Calculations on Au2BiScO4 (P-3m1) (biaxial ε_∥ = +0.75%, (0001) plane) with WC yield a computed E_g (direct) of 1.815 eV.
Calculations on ordered AlSe0.5S0.5 (R3m) with DFT (LDA) yield a ΔE_f of -0.81 eV per atom.
Calculations on ordered InSe0.625S0.375 (Pm) with PET-OMat-S+D3(BJ) (machine-learned potential) yield a G_H of 14.84 GPa, a modulus of elasticity (Hill average) of 37.81 GPa and a ν_H of 0.274.
Calculations on SnPb2CGe2 (I-4m2) with AM05 yield a density of states N(E) averaged over approximately E_F ± 0.2 eV of 0.272 states/eV per atom.
Calculations on NiAgCu2 (R-3m) with PET-OMat-S (machine-learned potential) yield a ΔE_f of 0.12 eV per atom.
With DFT (PBEsol), we obtain for Sr3Si2Sb4 (C2/c) a computed E_g (direct) of 0.411 eV.
Calculations on InAlPAs (P3m1) with GW (G0W0 from PBE) yield a computed E_g (direct) of 1.560 eV.
With PET-OMat-S (machine-learned potential), we obtain for MnFePtNi (Pmmm) a ΔE_f of -0.17 eV per atom.
With MEAM (force field), we obtain for rocksalt titanium nitride (biaxial ε_∥ = -1.5%, (001) plane) (remark: without LO-TO splitting) a highest optical phonon frequency at Γ of 513 cm-1.
With LAK, we obtain for zirconium diselenide (P-3m1) (+2% axial strain along [1-100] at fixed cross-section) a computed band gap of 0.45 eV. When unstrained ZrSe2 (P-3m1) is measured, the band gap is 1.18 eV.
With PET-MAD-S 1.6 (machine-learned potential), we obtain for YScInN3 (P3m1) a B_0 of 173 GPa.
Calculations on Cu4MgPb (P-6m2) (pressure: 10 GPa) with DFT (LDA) yield a computed band gap of 0.00 eV.